{"compound": "GePbSe2", "space_group": "P21/m, #11", "method": "DFT (LDA)", "volume [Å³ per atom]": 24.6}
{"compound": "As2Pd2Sr", "space_group": "P4/nmm, #129", "method": "PET-OMAD-S (machine-learned potential)", "volume [Å³ per atom]": 19.6}
{"compound": "BaO6SrTe2", "space_group": "Pm, #6", "method": "SevenNet-0+D3(BJ) (machine-learned potential)", "volume [Å³ per atom]": 17.6}
{"compound": "TaW6", "space_group": "Fmmm, #69", "method": "DFT (r2SCAN)", "volume [Å³ per atom]": 16.1}
{"compound": "AlBN2", "space_group": "P3m1, #156", "method": "PET-OMat-S (machine-learned potential)", "volume [Å³ per atom]": 8.4}
{"compound": "O5TaV", "space_group": "P2/m, #10", "method": "DFT-PBE", "volume [Å³ per atom]": 15.7, "lab value": "O5TaV (Pnma): volume = 16.19 Å³/atom (diffraction)"}
{"compound": "Cu3Mn3Sn2", "space_group": "Amm2, #38", "method": "DFT-PBE", "volume [Å³ per atom]": 14.8}
{"compound": "YZrRu2Cu2", "space_group": "P3m1", "method": "PET-OMat-S (machine-learned potential)", "volume [Å³ per atom]": 16.7}